First-principles data

Formula & Symmetry & Functional & Volume [Å³ per atom] & observed \\
\hline
BiSeI & Pnma & rev-vdW-DF2 & 33 & volume = 32.34 Å³/atom (293 K, diffraction) \\